compound, space group, functional, B0 [GPa], measured
TaV5C6, C2/m, r²SCAN, 304, -
wurtzite ZnS, P63mc, r2SCAN+rVV10, 81, bulk modulus = 80 GPa (energy-dispersive x-ray diffraction in a diamond anvil cell)
PdIn36Te17Se18, P3m1, r2SCAN+rVV10, 25, -
RhSn6Ir3S6, R-3, r²SCAN, 111, -
ScCrO3, Pnma, r2SCAN+U+rVV10, 222, -
Ba3V2O7, I4/mmm, r²SCAN, 127, -
Pa2PtAl3, P63/mmc, r²SCAN, 127, -
Cd2AlSbSe2, P3m1, r2SCAN+rVV10, 55, -
Li2SnN2, I-42d, r²SCAN, 87, -
Mo4Cr3, I4/mmm, r²SCAN, 181, -
Ho3CO2, C2/c, r²SCAN, 159, -
TmFeAl, Amm2, r²SCAN, 90, -
Pt2SnSb2Te, P21, r²SCAN, 107, -
fergusonite LaNbO4, -, r²SCAN, 103, bulk modulus = 111 GPa
Cu4SbP10, R3m, r²SCAN, 82, -
LuMnSn2, Pbam, r²SCAN, 70, -